Calculated properties

| Compound | Space group | Case | Theory | Result | measured |
|---|---|---|---|---|---|
| tetragonal Li2MoO4 | I-42d, tetragonal | - | HSE | computed minimum vertical gap between the valence and conduction bands 5.70 eV | - |
| HfNI | R-3m | - | HSE | computed minimum vertical gap between the valence and conduction bands 2.95 eV | - |
| spinel CdAl2O4 | Fd-3m | - | HSE | computed minimum vertical gap between the valence and conduction bands 4.48 eV | - |
| LiAl(SO4)2 | C2 | - | HSE | computed minimum vertical gap between the valence and conduction bands 7.86 eV | - |
| tetragonal Ba3ZnON2 | P4/mmm, tetragonal | - | HSE | computed minimum vertical gap between the valence and conduction bands 1.31 eV; density 5.61 g/cm^3; E_hull (compound itself excluded from the hull) 10 meV/atom | - |
| tetragonal LiPO3 | I-42d, tetragonal | - | HSE | computed minimum vertical gap between the valence and conduction bands 7.98 eV; density 2.48 g/cm^3; E_hull (compound itself excluded from the hull) 37 meV/atom | LiPO3 (phase not stated): density 2.461 g/cm³ |
| triclinic LiOH·H2O | P1, triclinic | - | HSE | computed minimum vertical gap between the valence and conduction bands 6.66 eV | - |
| Sr3Co2FeO8 | Pmc21 | - | r2SCAN+U | computed minimum vertical gap between the valence and conduction bands 0.33 eV | - |
| trigonal PbP2O6 | P-31m, trigonal | - | HSEsol | computed minimum vertical gap between the valence and conduction bands 5.03 eV; computed E_g^SOC 4.18 eV; density 6.21 g/cm^3; E_hull (compound itself excluded from the hull) 167 meV/atom | PbP2O6 (amorphous): density 5 g/cm³ (melt-quenched glass) |
| trigonal SrBe2As2 | P-3m1, trigonal | non-spin-polarized | r²SCAN | computed minimum vertical gap between the valence and conduction bands 1.45 eV | - |
| VTcCl6 | P1 | - | r2SCAN+rVV10 | computed minimum vertical gap between the valence and conduction bands 0.73 eV | - |
| tetragonal LiB2O2N | I-4m2, tetragonal | - | HSE | computed minimum vertical gap between the valence and conduction bands 6.91 eV | - |
| cristobalite-type BAsO4 | - | - | HSE | computed minimum vertical gap between the valence and conduction bands 7.30 eV | - |
| monoclinic KNaSi8 | P2/m, monoclinic | - | HSE | computed minimum vertical gap between the valence and conduction bands 0.36 eV | - |
| rhombohedral Ba3BiAs | R3c, rhombohedral | - | r²SCAN | computed minimum vertical gap between the valence and conduction bands 1.10 eV | - |
| MgB2C2 | Pnnm | - | GGA-PBEsol | computed minimum vertical gap between the valence and conduction bands 1.70 eV | - |
| rhombohedral TlFe(CO3)2 | R-3, rhombohedral | - | r²SCAN | computed minimum vertical gap between the valence and conduction bands 1.78 eV | - |
| Cu2ZnGa2S5 | C2221 | - | HSE | computed minimum vertical gap between the valence and conduction bands 2.27 eV | - |
| tetragonal InAlSe2 | I4/mcm, tetragonal | - | HSE | computed minimum vertical gap between the valence and conduction bands 0.32 eV | - |
| monoclinic RbNaTiO3 | C2/c, monoclinic | - | HSE | computed minimum vertical gap between the valence and conduction bands 5.39 eV | - |
| AgAl2Te3Br | Cm | - | HSE | computed minimum vertical gap between the valence and conduction bands 2.15 eV | - |
| tetragonal Li2La2Ti3O10 | I4/mmm, tetragonal | - | HSE | computed minimum vertical gap between the valence and conduction bands 3.77 eV | band gap 3.64 eV (powder) |
| Cs2CuAuS2 | C2/m | - | HSE | computed minimum vertical gap between the valence and conduction bands 2.92 eV | - |
| rhombohedral BaAlBO4 | R3, rhombohedral | - | GGA-PBEsol | computed minimum vertical gap between the valence and conduction bands 4.71 eV | - |
| cubic CsAlO2 | Fd-3m, cubic | - | r²SCAN | computed minimum vertical gap between the valence and conduction bands 5.38 eV | - |
| LuMgO2F | P63/mmc | - | HSE | computed minimum vertical gap between the valence and conduction bands 5.22 eV; density 6.65 g/cm^3; E_hull (compound itself excluded from the hull) 86 meV/atom | - |
| monoclinic In2PaF7 | C2/c, monoclinic | - | HSE | computed minimum vertical gap between the valence and conduction bands 2.74 eV | - |
| beta-NiUO4 | - | - | r2SCAN+U | computed minimum vertical gap between the valence and conduction bands 2.07 eV | - |
| layered Li2MnO3 | - | - | r2SCAN+U+rVV10 | computed minimum vertical gap between the valence and conduction bands 3.02 eV | band gap 2.17 eV (powder, diffuse reflectance) |
| orthorhombic BaAgO2Cl | Cmcm, orthorhombic | - | r2SCAN+rVV10 | computed minimum vertical gap between the valence and conduction bands 1.73 eV | - |
| orthorhombic TlCuMgSe2 | Cccm, orthorhombic | - | GGA-PBEsol | computed minimum vertical gap between the valence and conduction bands 0.95 eV | - |
| orthorhombic Cs2Se2 | Pbam, orthorhombic | - | HSE | computed minimum vertical gap between the valence and conduction bands 2.35 eV | - |